Formula; Symmetry; experimental value; Method; Computed energy band gap [eV]
Ba11Te3S6F4; R-3m; -; DFT-HSE06; 1.99
K2NaScBr6; P2_1/c; -; DFT-HSE06; 4.78
TiF4; I4/mmm; -; DFT-r2SCAN; 3.48
PbO; P63mc; PbO (phase not stated): band gap 2.8 eV; DFT-HSE06; 2.23
Li2CO3; P63/mcm; Li2CO3 (C2/c): optical gap 7.5 eV (roughly, between 7.1 and 7.6 eV by the onset's assumed shape, at 295 K, by reflection electron energy loss spectroscopy); DFT-r2SCAN; 4.46
D019 Mg0.75Cd0.25; -; -; DFT-r2SCAN; 0.00
europium hydride chloride; P4/nmm; -; DFT-r2SCAN; 0.49
BaTa2O3(AsO4)2; R32; -; DD-r²SCANH with spin-orbit coupling; 6.48
UTiO5; C2/c; -; DFT-HSE06; 3.54
rhombohedral lanthanum aluminate; -; band gap 5.6 eV (perovskite); r²SCAN+rVV10; 4.33
tetragonal silver iodide; P4/nmm; AgI (phase not stated): band gap 2.8 eV (298 K); DFT-HSE06; 2.38
Al4Si2C5; R-3m; -; DFT-r2SCAN; 1.35